| formula | symmetry | system | measured | functional | remark | result |
|---|---|---|---|---|---|---|
| ordered PbGe0.4Si0.6 | Imm2, no. 44 | - | - | SG4 | doubtful: it includes the strain energy of another functional's geometry | formation energy 0.35 eV/atom |
| BaMgAg2V2O8 | P-3, no. 147 | +2.25% [1-100] uniaxial strain | - | r2SCAN | - | volume 13.6 Å³/atom |
| Li2Nb2Se3S | P3m1, no. 156 | +1.5% [11-20] uniaxial strain | - | PBEsol | without LO-TO splitting | highest zone-center phonon frequency 415 cm-1 |
| MgAgSe2O6 | C2/m, no. 12 | - | - | HSE06 | - | density of states within about 0.4 eV of the Fermi level 0.170 states/eV per atom |
| α-silver aluminium oxide | - | ε_biax = +2.4% in the (10-10) plane | unstrained AgAlO2 (P63/mmc): volume = 11.09 Å³/atom (diffraction) | r2SCAN+D4 | - | volume 11.3 Å³/atom |
| SrCuRuGe2 | I-4m2 | - | - | MACE-MPA-0 (machine-learned potential) | - | lowest optical phonon at the zone centre (negative if imaginary) 79.16 cm⁻¹ |
| PCl3 (phosphorus(III) chloride) | P6_3, no. 173 | - | - | LDA | - | volume 25.3 Å³/atom |
| ZnTe | F-43m | +1.6% uniaxial strain along [111] | unstrained ZnTe (F-43m): band gap = 2.28 eV (298 K) | PBEsol | - | calculated band gap 1.14 eV |
| NiIn2SnBi | P3m1, no. 156 | - | - | HSE06 | - | density of states within about 0.2 eV of the Fermi level 0.426 states/eV per atom |
| NaLiS | P4_2/mmc, no. 131 | - | - | PET-MAD-S 1.6 (machine-learned potential) | without LO-TO splitting | highest zone-center phonon frequency 363 cm-1 |
| AgCu2SbTe4 | I-42m, no. 121 | 2 GPa | - | r2SCAN | - | volume 28.5 Å³/atom |
| K4H3Br | Pmmm, no. 47 | - | - | PBEsol | - | mean electron effective mass 0.50 m_e |
| In2S3 (diindium trisulfide) | R-3c, no. 167 | +1% (10-10) biaxial strain, out-of-plane dimension fixed | unstrained In2S3 (I41/amd): band gap = 2.12 eV (powder, optical characterisation) | DD-r2SCANH | - | calculated band gap 1.60 eV |
| ZnCd2Al2Se6 | P1 | - | - | r2SCAN | - | static dielectric constant 8.9 |
| Be2Zn3Se4Te | R3m, no. 160 | -3% (11-20) biaxial strain, out-of-plane dimension fixed | - | PBEsol | - | lowest optical phonon at the zone centre (negative if imaginary) 36.84 cm⁻¹ |
| spinel cadmium indium oxide | - | +1% [001] uniaxial strain | - | PBEsol | - | lowest optical phonon at the zone centre (negative if imaginary) 81.66 cm⁻¹ |